Computed values

Measurements on Cd0.8Zn0.2O (alloy, Fm-3m) find an optical gap of 2.52 eV (film, Optical gap).
Task: estimate the HSE06 result for the (11-20) facet of ordered Cd0.8Zn0.2O [R3m, #160] (thickness t = 3.5 Å).
Answer: computed energy gap 2.33 eV

Q: What does HSE06 give for CdSnCl6 [R-3, #148]?
A: The computed energy gap is 3.29 eV.